DFT results

compound; symmetry; case; theory; remark; result; observed
Sb2AsS2; C2/m; Nb substituting for Sb (3-fold site), 1 in 12; GGA-PBEsol; doubtful: it includes the strain energy of another functional's geometry; substitutional energy 0.45 eV; -
rock-salt PbSe; Fm-3m; -; MACE-MPA-0 (machine-learned potential); -; volume 30.2 Å3/atom; volume = 28.67 Å³/atom (298 K, diffraction)